Computed values

Crystal & Space group & Case & observed & Theory & Remark & Result \\
\hline
ordered SnS$_{1.5}$Se$_{0.5}$ & No. 156 & - & - & r2SCAN+D3(BJ) & - & atomic volume 24 A^3/atom \\
rutile O$_2$Sn & No. 136 & ε$_{biax}$ = +1% in the (001) plane & unstrained O2Sn (rutile (cassiterite), P42/mnm): highest zone-centre phonon 773 cm⁻¹ (Raman) & DFT (PBEsol) & without LO-TO splitting & highest-frequency Γ mode without LO–TO splitting 718 cm^-1 \\